[SCAN] wurtzite GaP in P6₃mc: theoretical smallest direct gap = 1.751 eV [experimental value: GaP (P63mc): band gap = 2.19 eV (nanostructure, film, 10 K, photoluminescence excitation)]
[PBEsol] Ir₃La₂Ge in R3̄m: volume = 18.6 Å³/atom
[PBEsol] Zn2SSe in I-42d: lowest optical phonon at the zone centre (negative if imaginary) = 75.86 cm⁻¹, mean lattice thermal conductivity at 300 K = 17.55 W/(m K), lattice thermal conductivity across the c axis at 300 K = 17.07 W/(m K), lattice thermal conductivity along the c axis at 300 K = 18.50 W/(m K), mean lattice thermal conductivity at 300 K with a single isotope of each element = 18.44 W/(m K)
[HSE06+BSE] thortveitite-type Sc2Ge2O7 in C2/m, -3% biaxial strain in the (100) plane: binding energy of the lowest direct exciton = 0.682 eV, energy of the lowest bright exciton = 5.595 eV, refractive index at 589 nm with excitons = 1.974 [experimental value: unstrained Sc2Ge2O7 (C2/m): refractive index = 1.847]
[PBEsol] Al₄NbTi in F4̄3m: density of states within about 0.2 eV of the Fermi level = 0.480 states/eV per atom, shear modulus (Hill average) = 98.85 GPa, Young's modulus (Hill average) = 237.6 GPa, elastic constant C11 = 275.9 GPa, elastic constant C12 = 61.08 GPa, elastic constant C44 = 93.52 GPa
[HSE06] NbZnLaBaO₆ in P1: theoretical band gap = 4.94 eV
[optB88-vdW] Pd₂NbTa in P4/mmm (remark: doubtful): mean Fermi velocity = 4.581 10⁵ m/s
[r2SCAN] Cd₂CaCs₂Se₄ in C2/m, -2% isotropic strain within the (010) plane (remark: without LO-TO splitting): highest zone-center phonon = 215 cm-1